First-principles data

Crystal  Space group  System  Functional  Remark  Volume per atom [Å^3/atom]  measured
t-hafnia  -  +0.8% uniaxial strain along [100]  vdW-DF2  -  12.0  unstrained HfO2 (P21/c): volume 11.53 Å³/atom (diffraction)
cubic PbZrO3  Pm-3m  -  DFT (PBE)  -  14.7  PbZrO3 (Pbam): volume 14.25 Å³/atom (300 K, diffraction)
paraelectric CDP  -  -3% uniaxial strain along [001]  DFT (PBEsol)  -  14.3  unstrained CsH2PO4 (P21/m): volume 14.67 Å³/atom (diffraction)
α-nickel monosulfide  -  -  DFT (PBEsol)  -  12.7  volume 13.71 Å³/atom (300 K, diffraction)
Ge2Si3  R-3m  -  DFT (PBE)  -  21.7  -
AlB2-type niobium diboride  No. 191  +0.5% uniaxial strain along [1-100]  SCAN  -  9.3  -
SiGe  No. 166  +3% uniaxial strain along [11-20]  GFN1-xTB (tight binding)  -  23.3  -
osmium technetium oxide (OsTcO$_6$)  No. 123  +1% uniaxial strain along [001]  PET-OMAD-S (machine-learned potential)  -  13.1  -
In4As3Sb  Amm2  -  DFT (PBEsol)  -  29.8  -
Ru-Co compound RuCo$_3$  No. 187  at 20 GPa  PET-OMat-S (machine-learned potential)  -  10.5  -
zirconium tungsten sulfide (ZrWS$_2$)  No. 25  -2% uniaxial strain along [010]  PET-MAD-S 1.6 (machine-learned potential)  -  15.9  -
bismuth aluminum sulfide (BiAlS$_3$)  No. 161  at 1 GPa  DFT (PBEsol)  -  20.6  -
antimony(III) telluride (Sb$_2$Te$_3$)  No. 166  -  DFT (LDA)  -  31.3  volume 31.97 Å³/atom (302 K, diffraction)
ruthenium platinum nickel silicide (RuPtNi$_4$Si$_6$)  No. 121  -  PET-OMat-S (machine-learned potential)  -  13.7  -
Se$_2$S  No. 5  -  PET-OMAD-S+D3(BJ) (machine-learned potential)  doubtful: it relaxed to a cell whose proportions differ from the given one's by over 8%  21.3  -
scandium aluminate (ScAlO$_3$)  No. 8  +1% biaxial strain in the (100) plane  DFT (PBE)  -  11.6  unstrained ScAlO3 (Pnma): volume 9.30 Å³/atom (293 K, diffraction)
AgIn  R-3m  -  optB88-vdW  -  21.7  -
rutile niobium dioxide  No. 136  at 3 GPa  PET-OMat-S (machine-learned potential)  -  12.1  NbO2 (I41/a) at ambient pressure: volume 11.72 Å³/atom (diffraction)
MoSTe  No. 156  -2% biaxial strain in the (0001) plane  rVV10  -  21.6  -
WZn$_2$GeO$_6$  No. 146  -  PET-OMAD-S (machine-learned potential)  -  11.9  -
lead cadmium telluride (PbCdTe$_2$)  No. 166  -  DFT (PBE)  -  32.2  -
CoPd2Fe  P2/m  -  EAM (force field)  -  13.2  -
ruthenium nickel silicide (RuNiSi$_4$)  No. 166  at 6 GPa  DFT (PBE)  -  13.8  -
In$_2$SbCl  No. 31  -1% uniaxial strain along [010]  DFT (PBEsol)  -  28.6  -